Simulation summary

* CuGaCl4 (space group I-4), -1% biaxial strain in the (001) plane: MACE-MPA-0 (machine-learned potential) (remark: doubtful: it relaxed to a cell whose proportions differ from the given one's by over 8%) atomic volume 28.9 A^3/atom [experiment: unstrained CuGaCl4 (P-42c): volume = 24.90 Å³/atom (288 K, diffraction)]
* HfO (space group P-62m): r²SCAN electronic DOS in a window of about ±0.2 eV centered on the Fermi energy 0.023 states/eV per atom
* ordered CoPSe0.25S0.75 (space group #146): DFT-LDA electron effective mass 2.58 m₀
* Mg2Al2S3Te2 (space group #164): HSE06+D3 calculated energy gap 3.04 eV
* Mg3SnTe4 (space group #121): PET-OMAD-S (machine-learned potential) atomic volume 36.1 A^3/atom
* SrBeSbH (space group #156), +1.5% uniaxial strain along [0001]: DFT-LDA calculated smallest valence-to-conduction band gap at the same k-point 2.085 eV
* Be4Se3O (space group P-43m): GGA-PBEsol calculated smallest valence-to-conduction band gap at the same k-point 1.550 eV
* TlVBr6 (space group #12): r²SCAN (remark: doubtful) electron effective mass 1.34 m₀
* Ni5Au (space group #123): DFT-LDA formation energy per atom 0.11 eV atom⁻¹
* Ge5Si2C (space group #156), +1.5% uniaxial strain along [11-20], other dimensions held: r²SCAN softest optical mode frequency at q = 0 (negative if unstable) 63.02 1/cm
* Na4H2O2BrCl (space group #6), -3% uniaxial strain along [010]: CAM-B3LYP calculated smallest valence-to-conduction band gap at the same k-point 7.524 eV, strain energy 2.946 meV/atom, axial stress under uniaxial loading (tensile positive) -2.014 GPa
* SiSSe (space group C2/m), at 1 GPa: r2SCAN+D3(BJ) atomic volume 24.6 A^3/atom
* In5GaP6 (space group #156): HSE calculated energy gap 1.27 eV
* AuPd2In (space group #123): LAK electronic DOS in a window of about ±0.2 eV centered on the Fermi energy 0.182 states/eV per atom, avg. Fermi velocity vF 6.498 10⁵ m/s
* B20 PtAl (space group P213), +3.6% uniaxial strain along [111]: HISS calculated energy gap 0.00 eV [experiment: unstrained PtAl (P213): band gap = 0 eV (a metal, no gap)]
* ordered Mg0.75Cd0.25Te (space group #215), -0.5% uniaxial strain along [111]: r²SCAN a-axis length 6.479 Å, density ρ 4.247 g/cc, mean nearest-neighbour distance 2.797 Å, minimum first-shell coordination distance d_min of Mg 2.791 Å, distance from magnesium to the furthest atom in its first coordination sphere 2.795 Å, strain averaged over the two transverse directions 0.141 %
* AgCuGa2O4 (space group #187): r²SCAN a-axis length 2.976 Å, unit-cell edge length c 11.92 Å, density ρ 6.808 g/cc, mean nearest-neighbour distance 1.951 Å
* Ba2CoAuN (space group #123): HSE (remark: without LO-TO splitting) highest phonon wavenumber at q = 0 (without LO–TO splitting) 756 1/cm
* Mg3Ca (space group #221): DFT-LDA electronic DOS in a window of about ±0.2 eV centered on the Fermi energy 0.641 states/eV per atom
* PbHg2SeTe2 (space group P3m1): vdW-DF2 electronic DOS in a window of about ±0.2 eV centered on the Fermi energy 0.487 states/eV per atom
* WNbAs2P2 (space group Cm): PET-OMAD-S (machine-learned potential) (remark: without LO-TO splitting) highest phonon wavenumber at q = 0 (without LO–TO splitting) 363 1/cm
* CuHg2GaTe3S (space group #8), +3.6% biaxial strain in the (001) plane: N12 atomic volume 29.2 A^3/atom
* ordered Na0.5Rb0.5BiSe2 (space group #5): GGA-PBEsol (remark: doubtful) average ε∞ 8.879, static refractive index n(0) averaged over directions 2.980
* CaLaPd (space group #63): GGA-PBEsol electronic DOS in a window of about ±0.2 eV centered on the Fermi energy 0.889 states/eV per atom, VRH shear modulus G 12.47 GPa, Young's modulus E in the Hill approximation 33.52 GPa, ν (Hill average) 0.345, longitudinal acoustic velocity (polycrystalline average) 3.171 km s⁻¹, vt (polycrystal) 1.544 km s⁻¹